At the DFT-PBEsol level, CuErGe [P6_3mc] shows a volume per atom of 17.7 A^3/atom.

At the DFT-r2SCAN level, La2O4Zn [Pnma] shows a volume per atom of 17.2 A^3/atom.

According to r²SCANh, CdMg17S18Se18Zn18 [P3m1] has a volume per atom of 22.8 A^3/atom.

According to DFT-r2SCAN, zincblende zinc monoxide has a volume per atom of 11.8 A^3/atom. Measurements on ZnO (P63mc) find a volume of 11.90 Å³/atom (293 K, diffraction).

At the r²SCAN+rVV10 level, BaIn2Se4 [Fddd] shows a volume per atom of 31.2 A^3/atom.

At the r²SCAN+rVV10 level, O10P3V2 [P2_1/m] shows a volume per atom of 11.5 A^3/atom.

At the DFT (LDA) level, As4Sc5Te [Immm] shows a volume per atom of 20.1 A^3/atom.

At the r²SCAN+D4 level, orthorhombic molybdic anhydride shows a volume per atom of 12.6 A^3/atom. Measurements on MoO3 (Pnma) find a volume of 12.69 Å³/atom (diffraction).

According to DFT-r2SCAN, ScGaO3 [Pm-3m] has a volume per atom of 10.4 A^3/atom.

According to DFT-r2SCAN, Re5Co [Cmmm] has a volume per atom of 14.0 A^3/atom.

At the DFT-HSE06 level, CaLi2O4Ti [I-42m] shows a volume per atom of 11.2 A^3/atom.

According to DFT-r2SCAN, Fe15LiTi16 [Fm-3m] has a volume per atom of 12.7 A^3/atom.

At the r²SCAN+rVV10 level, BiWSbO6 [C2] shows a volume per atom of 13.6 A^3/atom.

According to DFT-r2SCAN, NaSr5Tl6 [Immm] has a volume per atom of 32.4 A^3/atom.

According to r²SCAN+U, Ba3Fe2O6 [R-3c] has a volume per atom of 18.4 A^3/atom.

At the r²SCAN+rVV10 level, AgAl15Bi8As8 [C2] shows a volume per atom of 26.9 A^3/atom.

According to rev-vdW-DF2, CuSr [P6_3/mmc] has a volume per atom of 30.5 A^3/atom.

At the DFT-PBEsol level, layered LiMoO2 [R-3m] shows a volume per atom of 8.8 A^3/atom.

At the DFT-r2SCAN level, CsU3O9 [P6/mmm] shows a volume per atom of 17.9 A^3/atom.

At the DFT-r2SCAN level, Na2CN2 (sodium carbodiimide) [C2/m] shows a volume per atom of 12.8 A^3/atom.

According to r²SCAN+rVV10, Ge2InTe3 [Immm] has a volume per atom of 27.4 A^3/atom.

According to DFT-r2SCAN, ZrTi2Co3 [P4/mmm] has a volume per atom of 14.3 A^3/atom.

At the r²SCAN+rVV10 level, Al4HgP4Se [R3m] shows a volume per atom of 21.7 A^3/atom.

According to DFT-HSE06, AlBi8In3Nb4O28 [P2/m] has a volume per atom of 13.5 A^3/atom.